According to SevenNet-l3i5 (machine-learned potential), LuSiGeNbO8 [I-4m2] has an arithmetic mean of the Voigt and Reuss shear moduli of 85.69 GPa, a modulus of elasticity (Hill average) of 225.6 GPa, an elastic stiffness coefficient c11 of 356.9 GPa, an elastic stiffness coefficient c12 of 88.82 GPa, an elastic stiffness coefficient c13 of 137.4 GPa and an elastic stiffness coefficient c33 of 415.3 GPa.
At the PET-OMat-S (machine-learned potential) level, ordered In0.125Ga0.5Al0.375Sb0.5As0.5 [Pm] shows an arithmetic mean of the Voigt and Reuss shear moduli of 30.42 GPa, a modulus of elasticity (Hill average) of 76.06 GPa, a Γ-point frequency of the computational cell's topmost phonon branch of 325.9 1/cm and a mixing enthalpy with respect to Pm InGa4Al3As8 and Pm InGa4Al3Sb8 of 25.59 meV per atom.
According to PET-OMat-S (machine-learned potential), Ir1 O8 Ru2 W1 [P2/m] has an arithmetic mean of the Voigt and Reuss shear moduli of 97.25 GPa, a modulus of elasticity (Hill average) of 257.3 GPa, a Γ-point frequency of the computational cell's topmost phonon branch of 750.1 1/cm and a mixing enthalpy with respect to P2/m WRu3O8 and P2/m WIr3O8 of -0.761 meV per atom.
At the PET-MAD-S 1.6+D3(BJ) (machine-learned potential) level, In1 Sb1 Se1 Te2 [R3m] shows an arithmetic mean of the Voigt and Reuss shear moduli of 6.21 GPa, a modulus of elasticity (Hill average) of 17.47 GPa, an elastic stiffness coefficient c11 of 59.70 GPa, an elastic stiffness coefficient c12 of 38.25 GPa, an elastic stiffness coefficient c13 of 17.06 GPa and an elastic stiffness coefficient c33 of 35.41 GPa.
At the MACE-MPA-0 (machine-learned potential) level, Cl6 Cs5 Rb1 [P-3m1] shows an arithmetic mean of the Voigt and Reuss shear moduli of 5.95 GPa, a modulus of elasticity (Hill average) of 15.60 GPa, an elastic stiffness coefficient c11 of 20.90 GPa, an elastic stiffness coefficient c12 of 8.82 GPa, an elastic stiffness coefficient c13 of 11.18 GPa and an elastic stiffness coefficient c33 of 19.88 GPa.
According to PET-OMat-S (machine-learned potential), ordered In0.4Ga0.2Al0.4As [R3m] has an arithmetic mean of the Voigt and Reuss shear moduli of 31.55 GPa, a modulus of elasticity (Hill average) of 79.83 GPa, an elastic stiffness coefficient c11 of 103.3 GPa, an elastic stiffness coefficient c12 of 34.91 GPa, an elastic stiffness coefficient c13 of 30.10 GPa and an elastic stiffness coefficient c33 of 113.4 GPa.
According to rigid-ion Morse (force field), cubic BaZrO3 [Pm-3m] has an arithmetic mean of the Voigt and Reuss shear moduli of 104.3 GPa, a modulus of elasticity (Hill average) of 262.3 GPa, an elastic stiffness coefficient c11 of 375.9 GPa, an elastic stiffness coefficient c12 of 82.81 GPa, an elastic stiffness coefficient c44 of 82.80 GPa and a νH of 0.258. Experimentally, it has a shear modulus of 103 GPa (cubic perovskite), a Young's modulus of 243 GPa and a Poisson's ratio of 0.237 (polycrystal, 96% dense, 298 K).
At the SevenNet-l3i5 (machine-learned potential) level, ordered Ba0.5Sr0.5ZrO3 [Pmn21] shows an arithmetic mean of the Voigt and Reuss shear moduli of 75.47 GPa, a modulus of elasticity (Hill average) of 192.5 GPa, a Γ-point frequency of the computational cell's topmost phonon branch of 769.2 1/cm, a mixing enthalpy with respect to Pnma SrZrO3 and Pnma BaZrO3 of 11.88 meV per atom, a νH of 0.276 and a polycrystalline longitudinal elastic wave velocity vl of 6.585 km s⁻¹.